Calculated properties

- NaLaMn2O6 (space group P4/mmm), +0.8% uniaxial strain along [110]: MACE-MPA-0 (machine-learned potential) (remark: not the ground state) atomic volume 11.5 A^3/atom
- orthorhombic SiO2 (space group No. 56), +1.6% biaxial strain in the (100) plane: PBEsol atomic volume 14.0 A^3/atom; vs observed: unstrained SiO2 (P3221): volume = 13.03 Å³/atom (diffraction)
- CdZnGa4O8 (space group F-43m), +1.2% uniaxial strain along [110]: MACE-MPA-0+D3(BJ) (machine-learned potential) atomic volume 11.2 A^3/atom
- monoclinic Ga6N5P (space group No. 8), +3% biaxial strain in the (001) plane: PBE atomic volume 13.6 A^3/atom
- tetragonal CaPb (space group No. 123): PET-OMat-S (machine-learned potential) atomic volume 30.2 A^3/atom
- rhombohedral Zn7S4Se3 (space group No. 160), R3m order with 29% unlike pairs: Stillinger-Weber (force field) atomic volume 21.1 A^3/atom
- monoclinic Ga2AlBAs4 (space group No. 6), +1.5% uniaxial strain along [100]: GFN1-xTB (tight binding) atomic volume 20.4 A^3/atom
- AlGaAs2 (space group Pmn21): GFN1-xTB (tight binding) atomic volume 22.8 A^3/atom
- trigonal Cd5PbS5Se (space group No. 156), at 0.5 GPa: MACE-MPA-0 (machine-learned potential) atomic volume 28.0 A^3/atom
- pre-perovskite PbTiO3: PBE atomic volume 15.3 A^3/atom; vs observed: volume = 14.65 Å³/atom (293 K, diffraction)
- orthorhombic Ru3Ir (space group No. 44), -1.6% biaxial strain in the (100) plane: CHGNet 0.3.0 (machine-learned potential) atomic volume 13.9 A^3/atom
- trigonal Ta3NbV2N6 (space group No. 150): PBEsol atomic volume 10.5 A^3/atom
- rhombohedral Ga3Al2P2As3 (space group No. 160): LDA atomic volume 21.3 A^3/atom
- hexagonal MnMoN2 (space group No. 187), at 12 GPa: SevenNet-l3i5 (machine-learned potential) atomic volume 9.2 A^3/atom
- rhombohedral Ge3Si11 (space group No. 160), -0.5% uniaxial strain along [0001]: PBEsol atomic volume 20.5 A^3/atom
- orthorhombic HfNbVIrO8 (space group No. 47): PET-OMat-S (machine-learned potential) atomic volume 11.8 A^3/atom
- trigonal ZnHgSSe (space group No. 156), at 1.5 GPa: PBE atomic volume 24.6 A^3/atom
- rhombohedral Zn2SSe (space group No. 160), +1.2% uniaxial strain along [0001]: PBE atomic volume 22.1 A^3/atom
- tetragonal Y2Ni2O3S3 (space group No. 115): CHGNet 0.3.0 (machine-learned potential) atomic volume 16.1 A^3/atom
- orthorhombic In2B4N3P3 (space group No. 38), at 8 GPa: PBE+D3(BJ) atomic volume 12.8 A^3/atom
- HgSnN2 (space group R3m): PBEsol atomic volume 16.2 A^3/atom
- tetragonal Zr2AlN3 (space group No. 139): PBE atomic volume 11.2 A^3/atom
- monoclinic LaBrCl2 (space group No. 6), -3% uniaxial strain along [100]: PBEsol atomic volume 26.8 A^3/atom
- tetragonal SnSi4Ge5 (space group No. 119): SevenNet-0 (machine-learned potential) atomic volume 23.2 A^3/atom